Computed values

## iron(II,III) sulfide (space group #12)
r²SCAN results
average volume per atom: 18.1 Å³ per atom
experiment: Fe3S4 (R-3m): volume = 17.13 Å³/atom (diffraction)